Calculated properties

elpasolite Cs2LiLaBr6 by PBE0@PBE -> calculated Eg^dir 6.354 eV
Al3B5N8 (Cm), -1% uniaxial strain along [100] by r²SCAN -> maximum first-shell bond length around boron 1.693 Å, mean transverse normal strain 0.211 %
Cu4Zn4AsP3 (P-43m), +1.5% biaxial strain in the (001) plane by GGA-PBE -> density 5.922 g/cm³, mean nearest-neighbor separation 2.468 Å, shortest Cu–X distance (X in the first shell) 2.441 Å, maximum first-shell bond length around copper 3.012 Å, (001) out-of-plane strain -2.043 %
WS2, 2D sheet, biaxial in-plane strain ε = -2% by r²SCAN -> E_vac − E_CBM 3.72 eV
Ti3Se2O4 (C2, monoclinic), (001) in-plane biaxial strain of +1.5% by GGA-PBE -> unit-cell parameter a 6.004 Å, lattice constant b 11.57 Å, c-axis lattice parameter 6.663 Å, density 2.630 g/cm³, mean nearest-neighbor separation 1.947 Å, shortest Se–X distance (X in the first shell) 2.411 Å
Si2GeP4 (P2_1/m, monoclinic), +1.5% [001] uniaxial strain by r²SCAN -> mean atomic volume 22.2 Å³ per atom
ordered CdSe0.5Te0.5 (P3m1, trigonal) by GGA-PBEsol -> formation energy per atom -0.36 eV/atom
wurtzite InSb, +3% (11-20) biaxial strain, out-of-plane dimension fixed by PET-OMat-S (machine-learned potential) (remark: without LO-TO splitting) -> highest Γ-point phonon frequency 151 cm⁻¹ [experiment: unstrained InSb (zinc blende, F-43m): highest zone-centre phonon 180 cm⁻¹ (Raman spectroscopy)]
Y2GeSiO7 (Cm, monoclinic), -0.75% [001] uniaxial strain by GGA-PBE (remark: doubtful) -> reciprocal of the direction-averaged inverse hole effective mass 2.946 m_e
Mo6NiRh (Pm-3, cubic), (110) in-plane biaxial strain of -1% by GGA-PBE -> D(E) averaged from about 0.2 eV below to about 0.2 eV above EF 1.226 states/eV per atom, E_strain 3.774 meV/atom, average in-plane stress (σxx + σyy)/2 (tensile > 0) -3.886 GPa
ZrNbO4 (P-4m2) by LDA (remark: without LO-TO splitting) -> highest Γ-point phonon frequency 661 cm⁻¹
beta-Ge3N4 (P6_3/m, hexagonal), (0001) in-plane biaxial strain of -1% by GGA-PBEsol -> calculated Eg^dir 1.882 eV